Calculations on a S substitutional on O (4-fold site) in Zr2BiNaO6 (space group R3, no. 146) (1 in 18) with N12 yield a calculated widest band gap in the vicinity of the Fermi level of 3.180 eV and a calculated energy gap between occupied and unoccupied states of 3.180 eV. Calculations on FeNaFr2Cl6 (space group Fm-3m, no. 225) with r2SCAN yield a calculated widest band gap in the vicinity of the Fermi level of 1.676 eV and a calculated energy gap between occupied and unoccupied states of 1.676 eV. Calculations on a Zn substitutional on Al in AlGaCu2Se4 (space group I-42m, no. 121) (1 in 5) with HSE06 yield a calculated widest band gap in the vicinity of the Fermi level of 1.359 eV and a calculated energy gap between occupied and unoccupied states of 0.000 eV. In experiments on undoped CuAl0.5Ga0.5Se2 (alloy), the band gap is 2.21 eV (single crystal, 10 K, from A exciton series, wavelength-modulated reflectivity). With PBEsol, we obtain for a Ga substitutional on Cd in CdMg3O4 (space group Cmmm, no. 65) (1 in 4) a calculated widest band gap in the vicinity of the Fermi level of 2.109 eV and a calculated energy gap between occupied and unoccupied states of 0.000 eV. With HSE06, we obtain for a neutral Sc self-interstitial in ScYO3 (space group R-3, no. 148) (40-atom cell) a calculated widest band gap in the vicinity of the Fermi level of 4.872 eV and a calculated energy gap between occupied and unoccupied states of 0.000 eV. In the lab, ScYO3 (amorphous) shows a band gap of 6.0 eV (film). Calculations on an Au substitutional on Ta in M-TaYO4 (1 in 4) with r2SCANh (remark: doubtful) yield a calculated widest band gap in the vicinity of the Fermi level of 2.635 eV. In the lab, undoped TaYO4 (C2/c) shows a band gap of 5.0 eV (transmittance). With evGW0@r2SCAN, we obtain for I substituting for Cl in CaYO2Cl (space group C2/m) (1 in 6) a calculated widest band gap in the vicinity of the Fermi level of 5.994 eV and a calculated energy gap between occupied and unoccupied states of 5.994 eV. With MS-B86bl, we obtain for a C substitutional on N in ZnN2F2 (space group C2/m, no. 12) (1 in 14) a calculated widest band gap in the vicinity of the Fermi level of 3.865 eV and a calculated energy gap between occupied and unoccupied states of 1.296 eV. Calculations on N substituting for C in Y2CI2 (space group R-3m) (1 in 7) with HSE06+D3(BJ) yield a calculated widest band gap in the vicinity of the Fermi level of 1.004 eV and a calculated energy gap between occupied and unoccupied states of 0.000 eV. Calculations on a N substitutional on Te (3-fold site) in Mo3Te4 (space group R-3, no. 148) (1 in 16) with HSE06 yield a calculated widest band gap in the vicinity of the Fermi level of 0.665 eV and a calculated energy gap between occupied and unoccupied states of 0.000 eV. Measurements on undoped Mo3Te4 (hR15, R-3) find a band gap of 0 eV (a metal, no gap). Calculations on a Lu substitutional on Sb (site 1 of 2) in GeSb2Te4 (space group R3m, no. 160) (1 in 8) with HSE06 yield a calculated widest band gap in the vicinity of the Fermi level of 0.498 eV and a calculated energy gap between occupied and unoccupied states of 0.498 eV. With HSE06, we obtain for a Ge substitutional on P (site 1 of 2) in Ga3PAsSb (space group P3m1, no. 156) (1 in 8) a calculated widest band gap in the vicinity of the Fermi level of 0.361 eV and a calculated energy gap between occupied and unoccupied states of 0.000 eV. Calculations on a Cl substitutional on O (site 1 of 2) in BiCd2AcO6 (space group R3, no. 146) (1 in 18) with r2SCAN (remark: doubtful: the moment doesn't fit the electron count, so bands are partly filled on this k-mesh) yield a calculated widest band gap in the vicinity of the Fermi level of 1.650 eV and a calculated energy gap between occupied and unoccupied states of 0.000 eV. Calculations on Ga substituting for C in NaHCN2 (space group Pbcm) (1 in 8) with HSE06 yield a calculated widest band gap in the vicinity of the Fermi level of 2.349 eV, a calculated energy gap between occupied and unoccupied states of 2.349 eV, a net μ_spin per cell of 1 μB and a largest local spin magnetic moment μ_spin of 0.618 μB. With r2SCAN, we obtain for an Al substitutional on B (site 1 of 2) in SnB4O7 (space group Pmn21, no. 31) (1 in 16) a calculated widest band gap in the vicinity of the Fermi level of 4.020 eV and a calculated energy gap between occupied and unoccupied states of 4.020 eV. Calculations on a sheet of Bi5SbSe3Te6 with r2SCAN+rVV10 yield a calculated widest band gap in the vicinity of the Fermi level of 0.952 eV and a calculated energy gap between occupied and unoccupied states of 0.952 eV. Calculations on a Sb substitutional on Ti in TiGeO4 (space group P2/c, no. 13) (1 in 4) with PBEsol yield a calculated widest band gap in the vicinity of the Fermi level of 2.501 eV and a calculated energy gap between occupied and unoccupied states of 0.000 eV. With HSE06, we obtain for MnLi2SiO4 (space group Pmn21, no. 31) a calculated widest band gap in the vicinity of the Fermi level of 4.361 eV, a calculated energy gap between occupied and unoccupied states of 4.361 eV and a largest local spin magnetic moment μ_spin of 4.293 μB. With vdW-DF2, we obtain for Ti4Pt4GeSi3 (space group R3m) a calculated widest band gap in the vicinity of the Fermi level of 0.882 eV and a calculated energy gap between occupied and unoccupied states of 0.882 eV. Calculations on an Al substitutional on Hg (site 1 of 2) in ZrHg3Se2Br6 (space group P21/c, no. 14) (8.33% Al) with LDA yield a calculated widest band gap in the vicinity of the Fermi level of 1.672 eV and a calculated energy gap between occupied and unoccupied states of 0.000 eV. With GW (G₀W₀@r2SCAN), we obtain for beta-TaBiO4 a calculated widest band gap in the vicinity of the Fermi level of 4.324 eV and a calculated energy gap between occupied and unoccupied states of 4.324 eV. As measured, it has a band gap of 3.06 eV (powder, UV-vis diffuse reflectance). Calculations on an Al substitutional on In in In2Ag2S3Se (space group C2, no. 5) (1 in 12) with r2SCAN+D4 yield a calculated widest band gap in the vicinity of the Fermi level of 0.847 eV and a calculated energy gap between occupied and unoccupied states of 0.847 eV. With DD-PBE0, we obtain for a Cd substitutional on Si in eulytine (Bi4Si3O12) (1 in 6) a calculated widest band gap in the vicinity of the Fermi level of 4.250 eV, a calculated energy gap between occupied and unoccupied states of 0.980 eV, a net μ_spin per cell of 2 μB and a largest local spin magnetic moment μ_spin of 0.165 μB. Experiment gives undoped Bi4Si3O12 (I-43d) an optical gap of 4.35 eV (single crystal, transmission cut-off wavelength). Calculations on a neutral Rb monovacancy in URb2O4 (space group I4/mmm, no. 139) (35-atom cell) with r2SCAN (remark: doubtful: the moment doesn't fit the electron count, so bands are partly filled on this k-mesh) yield a calculated widest band gap in the vicinity of the Fermi level of 2.079 eV and a calculated energy gap between occupied and unoccupied states of 0.000 eV. With HSE06+D3(BJ), we obtain for a Cu substitutional on Zn in ZnSnCdO3 (space group P21/m, no. 11) (1 in 4) a calculated widest band gap in the vicinity of the Fermi level of 1.744 eV, a calculated energy gap between occupied and unoccupied states of 1.744 eV, a net μ_spin per cell of 1 μB and a largest local spin magnetic moment μ_spin of 0.703 μB. Calculations on a Sb substitutional on S (2-fold site) in NaBS2 (space group R-3c, no. 167) (1 in 24) with HSE06 yield a calculated widest band gap in the vicinity of the Fermi level of 1.731 eV, a calculated energy gap between occupied and unoccupied states of 1.495 eV, a net μ_spin per cell of 1 μB and a largest local spin magnetic moment μ_spin of 0.193 μB. With HISS, we obtain for ZrHfS2Se2 (space group P3m1, no. 156) a calculated widest band gap in the vicinity of the Fermi level of 1.663 eV and a calculated energy gap between occupied and unoccupied states of 1.663 eV. With HISS, we obtain for Ca substituting for Ba (9-fold site) in Ba4Zr3O10 (space group I4/mmm) (1 in 8) a calculated widest band gap in the vicinity of the Fermi level of 5.531 eV and a calculated energy gap between occupied and unoccupied states of 5.531 eV. Calculations on a S substitutional on Br in Zn2PBr (space group P-4m2, no. 115) (1 in 8) with PBEsol yield a calculated widest band gap in the vicinity of the Fermi level of 1.463 eV and a calculated energy gap between occupied and unoccupied states of 0.000 eV. Calculations on cubic TiSrO3 with DD-r2SCANH yield a calculated widest band gap in the vicinity of the Fermi level of 3.739 eV and a calculated energy gap between occupied and unoccupied states of 3.739 eV. As measured, it has a band gap of 3.2 eV (298 K). With HISS+SOC, we obtain for a neutral P antisite on the Al site (next to 2 As and 2 P) in Al4PAs2Sb (space group Amm2, no. 38) (32-atom cell) a calculated widest band gap in the vicinity of the Fermi level of 0.841 eV and a calculated energy gap between occupied and unoccupied states of 0.841 eV. Calculations on S substituting for O (site 2 of 4) in BaTeO4 (space group P21/c) (1 in 32) with evGW@r2SCAN yield a calculated widest band gap in the vicinity of the Fermi level of 5.511 eV and a calculated energy gap between occupied and unoccupied states of 5.511 eV.